Crystal & Symmetry & System & Theory & Calculated smallest valence-to-conduction band gap at the same k-point [eV] & expt. \\
\hline
SiGeN2O & P21 & -1% biaxial strain in the (100) plane & GGA-PBEsol & 3.938 & - \\
Ge$_2$SnMgO$_4$ & P4mm, #99 & under 3 GPa & LDA & 1.645 & - \\
AlMgPO$_5$ & P2$_1$/c, #14 & - & HSE06 & 7.058 & - \\
BeLiAs & P4/nmm, #129 & - & PBE0@PBE & 2.615 & - \\
InS & - & 2D sheet, -0.75% in-plane uniaxial strain perpendicular to the shortest lattice vector & HSE06@PBE & 2.957 & - \\
tetragonal perovskite PbBaO$_3$ & - & - & r²SCAN & 0.242 & - \\
rock-salt SrTe & - & - & PBE0 & 3.912 & smallest direct gap 3.6 eV (optical spectroscopy) \\
ScInYGaN4 & P2/m & -0.8% uniaxial strain along [100] & LDA (VWN) & 0.259 & - \\
CuBr & P4/nmm, #129 & using the CuI cell parameters & HSE06 & 1.751 & unstrained CuBr (F-43m): band gap 2.94 eV (298 K) \\
GeS & - & 2D sheet, -1% equibiaxial in-plane strain & GGA-PBE & 1.798 & - \\
MgTiO3 & C2/m & +3% biaxial strain in the (001) plane & GGA-PBE & 2.798 & unstrained MgTiO3 (geikielite, R-3): band gap 3.7 eV \\
ZnMgO$_2$ & R$\bar{3}$m, #166 & -1.2% [0001] uniaxial strain & GGA-PBEsol & 2.741 & ZnMgO2 (alloy, P63mc): band gap 4.5 eV (film) \\